DFT results

compound & symmetry & functional & cell volume per atom [A^3/atom] & experiment \\
\hline
SrLaAl6 & Amm2 & r2SCAN & 23.2 & - \\
Ag$_3$NbS$_4$ & Pmn2$_1$ & r2SCAN & 23.4 & - \\
SnTaS$_2$ & P6$_3$/mmc & r2SCAN & 21.0 & volume = 20.49 Å³/atom (diffraction) \\
Na$_3$YCl$_6$ & C2 & r2SCAN+rVV10 & 25.8 & Na3YCl6 (P21/c): volume = 25.23 Å³/atom (293 K, diffraction) \\